Simulation summary

compound, symmetry, system, theory, remark, volume [Å³/atom], experimental value
A15 Cr3Pt, Pm-3n, +2.25% biaxial strain in the (111) plane, DFT-r2SCAN, -, 12.6, unstrained Cr3Pt (Pm-3n): volume 13.03 Å³/atom (diffraction)
L12 Pd3Ti, -, +2.4% (111) biaxial strain, MEAM (force field), -, 15.3, unstrained Pd3Ti (Pm-3m): volume 13.94 Å³/atom (diffraction)
InPd6Te, "P4/mmm, no. 123", -1% strain applied along the [110] axis, optB88-vdW, -, 17.1, -
Ag6PS6Sb, "R3, no. 146", -, rSCAN, -, 22.0, -
Au3Ta2, "I4/mmm, no. 139", -, DFT-PBEsol, -, 17.0, -
AlPRb, "C2/m, no. 12", -0.8% strain applied along the [010] axis, DFT-PBEsol, -, 25.1, -
hcp La, "P63/mmc, no. 194", -, SevenNet-l3i5 (machine-learned potential), -, 37.3, La (Fm-3m): volume 37.03 Å³/atom (diffraction)
SSb, "P-3m1, no. 164", -0.5% (0001) biaxial strain, PBEsol+D3, doubtful: it relaxed to a cell whose proportions differ from the given one's by over 8%, 23.8, -
IrMnMoTa, "P42/mmc, no. 131", -, rVV10, -, 15.6, -
Zr6Ge2N, P-31m, +1% biaxial strain in the (11-20) plane, HISS, -, 20.5, -
AlGa3SeTe3, "Cm, no. 8", -1% (001) biaxial strain, HSE06+D3, -, 29.1, -
La4AsS7, P-4m2, -, SevenNet-0 (machine-learned potential), -, 22.9, -
GeSb4Se7, "P-3m1, no. 164", -, rev-vdW-DF2, -, 26.3, -
Al8As3Sb5, "R3m, no. 160", -, DFT-PBEsol, -, 26.9, -
GePb3S3Se, "R3m, no. 160", -, PET-OMAD-S (machine-learned potential), -, 24.5, -
MoNbPt6, "P4/mmm, no. 123", -1.5% (001) biaxial strain, DFT-PBEsol, -, 15.1, -
Ga2Al4Sb3As3, Cm, -, DFT-r2SCAN, -, 26.1, -
Au5Co4, "I4/mmm, no. 139", ferromagnetic configuration, DFT-PBEsol, -, 14.4, -
Al5As4InP2, "P3m1, no. 156", -, revTPSS, -, 23.0, -
Br4Cs2Mn, "I4/mmm, no. 139", -, DFT-HSE06, not the ground state, 38.0, Br4Cs2Mn (Pnma): volume 38.27 Å³/atom (diffraction)
Ag3Al4GeLa2, "P-4m2, no. 115", -, DFT-r2SCAN, -, 21.1, -
Cu3Ni3V2, "Pmmm, no. 47", -, DFT-r2SCAN, -, 11.8, -
SSn, "P21/m, no. 11", +1.5% (010) biaxial strain, PET-MAD-S 1.6 (machine-learned potential), -, 25.7, unstrained SSn (Pnma): volume 24.19 Å³/atom (diffraction)
MnRuSi2, P21, -, DFT-r2SCAN, -, 12.8, -